DFT results

At the r²SCAN level, Er2Cu2Pb (space group Cmmm) shows an enthalpy of formation of -0.5 eV atom⁻¹.
According to r²SCAN, LaZn4 (space group Cmcm) has an enthalpy of formation of -0.4 eV atom⁻¹. When it is measured, the formation enthalpy is -162 kJ/mol (give or take 0.031, at 298 K, by solution calorimetry in tin).
According to HSE, barium copper sulfur fluoride (BaCuSF) (space group P4/nmm) has an enthalpy of formation of -2.2 eV atom⁻¹.
According to r²SCANh, α-strontium aluminate has an enthalpy of formation of -3.3 eV atom⁻¹. In the lab, SrAl2O4 (P21) shows a formation enthalpy of -2338.9 kJ/mol, or -3.463 eV/atom (α, 298 K).
At the r²SCANh level, strontia (SrO) (space group P63/mmc) shows an enthalpy of formation of -2.9 eV atom⁻¹. Measurements on SrO (NaCl type, Fm-3m) find a formation enthalpy of -592 kJ/mol, or -3.068 eV/atom (298 K).
According to r²SCAN0, Ba4PtO6 (space group R-3c) has an enthalpy of formation of -2.4 eV atom⁻¹.
At the HSE level, FeSi-type ruthenium monosilicide (space group P213) shows an enthalpy of formation of -0.9 eV atom⁻¹. When RuSi (phase not stated) is measured, the formation enthalpy is -67 kJ/mol (298 K).
According to r²SCAN, double perovskite La2MnTiO6 has an enthalpy of formation of -3.3 eV atom⁻¹.